First-principles data

At the DFT (LDA) level, 1T-titanium ditelluride (P-3m1, trigonal) shows a computed band gap Eg of 0.00 eV. Experiment gives it a band gap of 0 eV (metallic, no gap).